Crystal; Symmetry; System; Method; Remark; Energy of formation [eV/atom]; lab value
Al2CuGeO5; P3m1; -; rev-vdW-DF2; -; -1.93; -
VFe; #129; -; DFT-HSE06; doubtful: it includes the strain energy of another functional's geometry; -0.12; -
Cd2Zn3STe4; R3m; -; MS2; doubtful: it includes the strain energy of another functional's geometry; -0.39; -
ordered Ba2HgAs0.5P1.5; #1; P1 order with 38% unlike pairs; DFT-PBEsol; doubtful: it relaxed to a cell whose proportions differ from the given one's by over 8%; -0.89; -
BaTlO3; Pm-3m; -; SCAN; -; -1.52; -
In5N2Sb3; #44; -; PET-OMAD-S (machine-learned potential); -; 0.13; -
CaSnZn2O4; #25; -; DFT-r2SCAN; -; -1.83; -
Cd2CuC10N4O8H14Cl4; #2; -; BEEF-vdW; -; -0.60; -
Mg3Cu2Zn2P4; #164; -; DFT-HSE06; doubtful: it includes the strain energy of another functional's geometry; -0.45; -
NaAg3HfS4; #46; -; PET-MAD-S 1.6 (machine-learned potential); -; -0.82; -
ordered CuBS1.5Se0.5; #5; C2 order with 42% unlike pairs; DFT-HSE06; -; -0.40; -
Fe3AlGe2; #191; spins ferromagnetic; DFT-PBEsol; -; -0.23; -
BeK2F4; #121; -; optB88-vdW; doubtful: it includes the strain energy of another functional's geometry; -3.17; -
BiPbF7; P-1; -; rVV10; -; -2.14; -
Ba2PtCu; #160; -; PET-OMAD-S (machine-learned potential); -; -0.37; -
CoCu2Al4; #65; -; DFT-HSE06; doubtful: it includes the strain energy of another functional's geometry; -0.27; -
Sr2CdPBi; #123; -; TM; -; -0.62; -
W2Pd2AgAu; Imma; -; MACE-MPA-0 (machine-learned potential); -; -0.01; -
Si7C5Ge2; R3m; -; BEEF-vdW; doubtful: it includes the strain energy of another functional's geometry; 0.08; -
Gd3SbO3; #12; -; DFT-PBEsol; not the ground state; -2.88; -
Rb2CsNbO4; #121; -; DFT-HSE06; -; -2.24; -
NbW5Mo2; #123; -; PET-OMat-S (machine-learned potential); -; -0.03; -
FeSi; #221; -; PET-OMat-S (machine-learned potential); -; -0.49; FeSi (P213): formation enthalpy -78.5 kJ/mol (at 298 K, by metal solution calorimetry)
SeO2; #136; -; optB88-vdW; -; -0.32; SeO2 (P42/mbc): formation enthalpy -53.8 kcal/mol (298 K)
TaNi3; #221; -; DFT-HSE06; -; -0.09; -
C7H8O2Te; #2; -; OFR2; doubtful: it includes the strain energy of another functional's geometry; -0.14; -
CuMn2GeO6; #146; -; DFT-PBEsol; -; -1.49; -
Ge3Pb5; Fmm2; -; DFT-r2SCAN; -; 0.22; -
LiSr2AgO4; #123; -; RPA@r²SCAN; doubtful: it includes the strain energy of another functional's geometry; -2.01; -
In3GaP3Bi; #8; -; DFT (LDA); doubtful: it includes the strain energy of another functional's geometry; -0.09; -
Ca2SO; #51; -; MACE-MPA-0 (machine-learned potential); -; -2.31; -
Nb3Pt4; #139; -; DFT-r2SCAN; -; -0.67; -